DFT results

1. RhBi intermetallic, thin (10-10)-oriented layer, about 7 Å thick, with Sn for the outermost Bi: DFT (PBEsol) WF 4.31 eV
2. InGa3S4, sheet: RPBE (remark: doubtful) EA 3.91 eV
3. InSb3S6 [Cm], neutral S-on-Sb antisite (site 2 of 3), 30-atom cell: PBE+D3(BJ) average nearest-neighbor outward relaxation at the defect site -0.027 angstrom, max. displacement of host atoms 0.292 angstrom
4. Pb2 S1 Se1(11-20) slab [No. 156], 8.4 Å film: TPSS calculated min. direct gap 1.120 eV; vs experiment: bulk PbS0.5Se0.5 (alloy, Fm-3m): band gap = 0.33 eV (300 K)
5. magnesium hafnium boride (MgHfB4) [No. 47]: DFT (PBE) density of states within about 0.4 eV of the Fermi energy 0.208 states/eV per atom
6. Bi1 Li1 Se1 Te1 [No. 31]: DFT-LDA (remark: doubtful: it includes the strain energy of another functional's geometry) heat of formation -0.54 eV atom⁻¹
7. In4Te2SeS [Pm], sheet, 2 layers: DFT-LDA energy of cleavage 0.20 J/m²
8. Ge3 S1 Se3 Sn1 [No. 160]: r²SCAN+rVV10 (remark: doubtful: it includes the strain energy of another functional's geometry) heat of formation -0.25 eV atom⁻¹
9. SnGe4C [P3m1], (11-20) surface, 5.8 Å film: DFT (PBE) γ_surf 0.23 J/m²
10. indium phosphide (InP), thin (110)-oriented layer, about 12 Å thick, with Sb for the outermost P: HSE06@PBE ionization potential 4.52 eV
11. Li1 P1 S4 Zn1 [No. 82], Ge incorporated on the P sublattice, 1 in 5: DFT (PBEsol) calculated largest Eg near the Fermi energy 2.617 eV, calculated HOMO-LUMO energy gap ΔEHL 0.000 eV; vs experiment: undoped Li1 P1 S4 Zn1 (I-4): band gap = 3.38 eV (powder, optical gap)
12. Mg2SiO4 [Fd-3m], neutral Mg vacancy, 56-atom cell: HSE06+D4 calculated largest Eg near the Fermi energy 5.469 eV, calculated HOMO-LUMO energy gap ΔEHL 0.000 eV, net spin magnetic moment per cell 2 μ_B, max. atomic spin moment ms 0.223 μ_B; vs experiment: undoped Mg2SiO4 (forsterite, Pnma): band gap = 8.8 eV (298 K, approximate value)
13. Al1 Ge2 Sb1 Te5 [No. 156], Sn incorporated on the Al sublattice, 1 in 4: r²SCAN+SOC (remark: doubtful: it includes the strain energy of another functional's geometry) ΔE_sub 0.55 eV
14. N4 Si3, thin (0001)-oriented layer, about 7 Å thick, with As for the outermost N: HSE06@PBE EA 3.94 eV
15. SnGe2SiO8 [Imm2]: HSE06@PBE calculated E_gap 3.63 eV
16. Ge1 O8 Si3 [No. 5], N incorporated on the O sublattice (site 2 of 4), 6.25% N: DFT-LDA net spin magnetic moment per cell 1 μ_B, max. atomic spin moment ms 0.300 μ_B